Computed values

r2SCAN+SOC run on ordered Zr₀.₂₅Ti₁.₇₅C (#6) finished: D(E) averaged from about 0.4 eV below to about 0.4 eV above E_F = 0.622 states/eV per atom
PBEsol run on Au₃InGaSb, film, in (100) orientation,, about 8 Å thick, orientation given in the ordered crystal's axes, with aluminum in place of the outermost indium finished: theoretical energy gap = 0.00 eV
r2SCAN run on NiAu₂Sn₄(001) surface (#12), d_slab = 11.5 Å finished: vacuum work function = 4.57 eV
SevenNet-0+D3(BJ) (machine-learned potential) run on CsScHgF₆ (#149) finished: Hill-averaged shear modulus G_H = 8.39 GPa, E_Hill = 22.57 GPa, second-order elastic constant C11 = 48.00 GPa, second-order elastic constant C12 = 32.33 GPa, second-order elastic constant C13 = 14.83 GPa, second-order elastic constant C33 = 23.38 GPa
PBEsol run on ScSbSeTe2, Bi substituting for Se in a sheet, 1 in 4 finished: theoretical largest eigenvalue gap in the neighborhood of the Fermi level = 0.611 eV, theoretical HOMO-LUMO energy gap ΔE_HL = 0.000 eV
vdW-DF-cx run on Y4Ir2Pd (R-3m), Lu substituting for Y (7-fold site), 1 in 16 (remark: doubtful: it includes the strain energy of another functional's geometry) finished: ΔE_sub = -0.13 eV
PBEsol run on WMo₂Cr (#99) finished: D(E) averaged from about 0.4 eV below to about 0.4 eV above E_F = 0.673 states/eV per atom
rMS-RPBEl run on Zr₃VTe₈ (#166) finished: D(E) averaged from about 0.4 eV below to about 0.4 eV above E_F = 0.411 states/eV per atom, spin polarization near the Fermi level = 39.08 %, highest spin magnetic moment among all atomic sites = 1.829 μB
r2SCAN run on CuNiP (#216), Zn on the Ni site, substituted fraction x = 1/8 finished: lattice parameter along the a axis = 5.352 Å, average bond length at the dopant site (4 nearest neighbors) = 2.392 Å, relative variation of the volume per atom = 1.899 %
optPBE-vdW run on Nb2CoNi3 (P63/mmc), Fe substituting for Co, 1 in 6 (remark: doubtful: it includes the strain energy of another functional's geometry) finished: ΔE_sub = -0.03 eV
HSE06 run on ordered HgS₀.₅Se₀.₂₅Te₀.₂₅ (#25) finished: theoretical HOMO-LUMO energy gap ΔE_HL = 0.000 eV
PBEsol run on LaAu₃Al₃, film, in (100) orientation,, about 9 Å thick, orientation given in the ordered crystal's axes, with indium in place of the outermost aluminum finished: mean NN distance = 2.662 Å, thickness t measured between outermost atomic centres = 7.507 Å, nearest-neighbor distance between a substituted site and the rest of the film = 2.724 Å
r2SCAN run on Sc₆Sb₂As₃Te (#12), neutral Te-on-As antisite (site 1 of 2), 36 atoms/cell finished: D(E) averaged from about 0.4 eV below to about 0.4 eV above E_F = 0.309 states/eV per atom
PBEsol run on Ta₂Fe₃Ga (#194) finished: minimum optical phonon frequency ω_min at the Γ point (imaginary modes negative) = 61.83 cm^-1
rVV10 run on HfSTe (P2/m), sheet, 1 layer finished: vacuum work function = 5.04 eV
HSE06 run on CaZnSbH (R-3m), (11-20) surface, 8.6 Å film finished: slab thickness d between the centres of the outermost atoms = 7.152 Å, minimum interatomic distance = 1.672 Å
r2SCAN+rVV10 run on Pd5Al6 (C2/m), (010) surface, 12.6 Å film finished: D(E) averaged from about 0.2 eV below to about 0.2 eV above E_F = 0.323 states/eV per atom
r2SCAN run on Hf₃MnN (#63), neutral N vacancy defect, 30-atom supercell, referenced to the pure elements (remark: doubtful) finished: defect formation energy = 3.89 eV
HSE12s run on ZrTaAlC (#186) finished: D(E) averaged from about 0.2 eV below to about 0.2 eV above E_F = 0.289 states/eV per atom
r2SCAN+rVV10 run on RuAl₂ (#70), C on the Al site, substituted fraction x = 1/32 finished: theoretical largest eigenvalue gap in the neighborhood of the Fermi level = 0.248 eV, theoretical HOMO-LUMO energy gap ΔE_HL = 0.000 eV [experimental value: undoped RuAl2 (Fddd): band gap 0.3 eV (polycrystal, 95% dense, Arrhenius fit of resistivity above 500 K)]
PET-OMat-S (machine-learned potential) run on Mn2Ga2Ge (P-3m1), (10-10) surface, 10.6 Å film finished: specific surface energy = 1.33 J/m2
mBEEF run on cuprite (Cu₂O), Pt on the Cu site, substituted fraction x = 1/16 (remark: doubtful: it includes the strain energy of another functional's geometry) finished: ΔE_sub = 1.07 eV
PBEsol run on K3N (P63/mcm), S substituting for N, 1 in 6 finished: ΔE_sub = -4.40 eV
r2SCAN+rVV10 run on ZrNi₃Ge₂(101̄0) surface (#194), d_slab = 6.8 Å finished: theoretical energy gap = 0.00 eV